Simulation summary

HSE06 predicts that Li<sub>2</sub>LaNpO<sub>2</sub>Se<sub>2</sub> [P4mm] has a computed lowest direct bandgap of 2.36 eV. HSE06 predicts that YCrTiO<sub>5</sub> [Pbam] has a computed lowest direct bandgap of 4.00 eV. HSE06 predicts that EuAgSeF [P4/nmm] has a computed lowest direct bandgap of 1.15 eV. Measurements on it find a band gap of 2.11 eV (powder, diffuse reflectance spectroscopy). HSE06 gives DyYO<sub>2</sub>(CN<sub>2</sub>) [P3m1] (remark: 4f levels left out) a computed lowest direct bandgap of 5.19 eV. HSE06 predicts that CsOsWO6 [Imma] has a computed lowest direct bandgap of 1.98 eV. HSE06 gives tetragonal Sr<sub>2</sub>MgMoO<sub>6</sub> a computed lowest direct bandgap of 3.56 eV and a computed band gap in the presence of spin-orbit coupling of 3.53 eV. Measurements on Sr2MgMoO6 (I4/m) find a band gap of 2.7 eV (powder, diffuse reflectance). HSE06 predicts that K<sub>3</sub>HBr<sub>2</sub> [P-3m1] has a computed lowest direct bandgap of 5.06 eV and a computed band gap in the presence of spin-orbit coupling of 4.60 eV. HSE06 gives Rb3Mo2Cl9 [P63/mmc] a computed lowest direct bandgap of 3.62 eV. HSE06 gives SrCa<sub>2</sub>WO<sub>6</sub> [R3] a computed lowest direct bandgap of 5.14 eV, a computed band gap in the presence of spin-orbit coupling of 4.95 eV and a computed spin-orbit-corrected direct band-gap energy of 5.00 eV. HSE06 gives C<sub>15</sub>H<sub>10</sub>O<sub>2</sub> [P-1] a computed lowest direct bandgap of 3.45 eV and a computed band gap in the presence of spin-orbit coupling of 3.41 eV. HSE06 predicts that Ca2SnO4 [Pbam] has a computed lowest direct bandgap of 4.57 eV, a computed band gap in the presence of spin-orbit coupling of 4.50 eV and a computed spin-orbit-corrected direct band-gap energy of 4.57 eV. In experiments on Ca2SnO4 (Pbam), the band gap is 5.05 eV. GW (G0W0 from r²SCAN) predicts that BaYAgSe<sub>3</sub> [Cmcm] has a computed lowest direct bandgap of 2.81 eV, a quasi-particle pole strength at the valence band top of 0.78, a quasiparticle weight at the conduction band minimum of 0.80, a computed band gap in the presence of spin-orbit coupling of 2.43 eV and a computed spin-orbit-corrected direct band-gap energy of 2.74 eV.